crystal, space group, system, method, remark, result, experiment
CaB4O7, Pmn21, -, r²SCAN0, -, ΔEf -2.9 eV per atom, "CaB4O7 (P21/c): formation enthalpy -798.8 kcal/mol (single crystal, 298 K)"
Ni7LuO8, I4/mmm, -, r²SCAN+U, -, maximum local magnetic moment 1.71 Bohr magnetons; volume magnetization μ0M 0.00 T; absolute spin polarisation at the Fermi level 0.00 %; magnetic energy difference ΔE = E_other − EFM (lowest-energy other order) -43 meV per magnetic atom, -
MoFe2Ru3, R-3m, -, DFT-r2SCAN, -, cell volume per atom 14 Å^3/atom, -
FeMn3Ti4, Im-3m, "double counting: fixed, bands: r2scan, kelvin: 600", "r²SCAN+DMFT at 600 K with a fixed double counting, paramagnetic", -, "paramagnetic DMFT band gap 0.0 eV; m*/m_band (DMFT) 1.35; electronic specific heat coefficient γ per formula unit from dynamical mean-field theory 19.8 mJ/(mol K²); maximum persistent local moment μ_loc (one Cartesian component, paramagnetic DMFT) 0.42 Bohr magnetons; highest DMFT-calculated instantaneous local moment along the quantization axis 1.89 Bohr magnetons", -
CoMnSe3, R3, -, "a learned potential, on a structure that the potential relaxed and DFT didn't", -, "equilibrium volume V0 from ML force field relaxation only (no DFT relaxation) 18.40 Å^3/atom; energy of formation ΔEf from a machine-learned interatomic potential at the geometry optimized with that potential rather than DFT -0.534 eV per atom; ML-potential decomposition energy (negative if stable, structure relaxed by the potential and not by DFT) 93 meV/atom", -
ThC, P-3m1, -, DFT-PBEsol, -, G 61 GPa; elastic modulus (E) 159 GPa, -
NbPtLaO6, P21/m, -, DFT-r2SCAN, -, density 7.13 g/cc; ΔE vs. competing phases 79 meV/atom; cohesive energy Ec 6.09 eV per atom, -
V3MgSi2O8, Cmcm, -, r²SCAN+U, -, maximum local magnetic moment 2.15 Bohr magnetons; volume magnetization μ0M 0.00 T; magnetic energy difference ΔE = E_other − EFM (lowest-energy other order) -290 meV per magnetic atom, -
Cr3Ca5O13, P63/m, "j: 0.2, double counting: following, bands: pbesol, kelvin: 600", PBEsol+DMFT at 600 K with J = 0.2 eV, -, "minimum of the magnetic-ion character at the VBM and at the CBM (DMFT, 0 if gapless or if the gap is set by a wide band) 0.00 %", -
Th2PaGa2P2, R-3m, -, DFT-r2SCAN, the magnetic order is undecided, total magnetic moment per atom 0.0 μ_B/atom, -
Pt4Au5P, P-42m, -, DFT-r2SCAN, -, density 17.85 g/cc; ΔE vs. competing phases 39 meV/atom; cohesive energy Ec 4.44 eV per atom; total DOS at the Fermi energy 0.34 per eV per atom, -
NbFeO4, C2/m, -, DFT-r2SCAN, -, compression modulus 177 GPa, -
LiBe3BO5, P21, -, DFT-r2SCAN, -, total magnetic moment per atom 0.0 μ_B/atom, -
MnFeSe2I, Pmmm, -, r²SCAN+rVV10, -, density 4.67 g/cc; ΔE vs. competing phases 300 meV/atom; cohesive energy Ec 3.37 eV per atom; total DOS at the Fermi energy 0.53 per eV per atom, -
GaZnCN3, Cc, -, r²SCAN+rVV10, -, calculated band gap 2.7 eV, -
AlCu8Ni3Mn4, P4/mmm, -, DFT-r2SCAN, -, ΔEf -0.1 eV per atom, -
TiScFeO5, P21/c, -, r²SCAN+U, -, density 4.49 g/cc, -
V3ScMn2Mg8LiO15, Cm, -, DFT-HSE06, -, calculated smallest direct gap 3.24 eV; density 4.28 g/cc; ΔE vs. competing phases 42 meV/atom, -
Pt9Si, Cmcm, -, DFT-r2SCAN, -, density 19.15 g/cc; ΔE vs. competing phases 10 meV/atom; cohesive energy Ec 5.81 eV per atom; total DOS at the Fermi energy 1.24 per eV per atom, -
ScRbFr2F6, Fm-3m, -, DFT-r2SCAN, -, total magnetic moment per atom 0.0 μ_B/atom, -
TiMn2O7, C2221, -, DFT-r2SCAN, -, total magnetic moment per atom 0.2 μ_B/atom, -
Ta2ZrC2, R-3m, compare: mixture, BEEF-vdW, -, BEEF-vdW formation energy -0.710 eV per atom; BEEF-vdW ensemble spread in E_form 0.157 eV per atom; ensemble error estimate for the energy with respect to the mixture of competing phases 11 meV/atom; ensemble probability of stability against decomposition into its competing phases 79 %, -
Mg2OCN2, P4/mmm, -, r²SCAN+rVV10, -, ΔEf -1.3 eV per atom, -
MoCu2O5, I41/a, transition: Néel, HSE06 fit to orders, -, paramagnetic Curie temperature θp by energy-mapping analysis with HSE06 5 K, -
ZnFe4Mn3Ta3Hf, P3m1, -, DFT-r2SCAN, -, G 95 GPa; elastic modulus (E) 234 GPa, -
Pd3Cu2Te4, P1, -, r²SCAN+rVV10, -, cell volume per atom 22 Å^3/atom, -
BeLu2O4, C2/m, -, DFT-r2SCAN, -, ΔEf -3.4 eV per atom, -
GaZn2CuTe4, I-42m, -, r²SCAN+rVV10, -, cell volume per atom 27 Å^3/atom, -
NbGaO4, C2/m, -, DFT-r2SCAN, -, cell volume per atom 12 Å^3/atom, NbGaO4 (C2): volume 12.59 Å³/atom (diffraction)
Mg4GeSiO8, F-43m, -, the RPA on the bulk modulus (on r²SCAN's orbitals), -, B0 (RPA) 185 GPa, -
V3Cr5Ag4Se16, P2/m, -, r²SCAN+rVV10, -, cell volume per atom 21 Å^3/atom, -
Ti2BiO6, P-31m, -, r²SCAN+rVV10, -, total magnetic moment per atom 0.0 μ_B/atom, -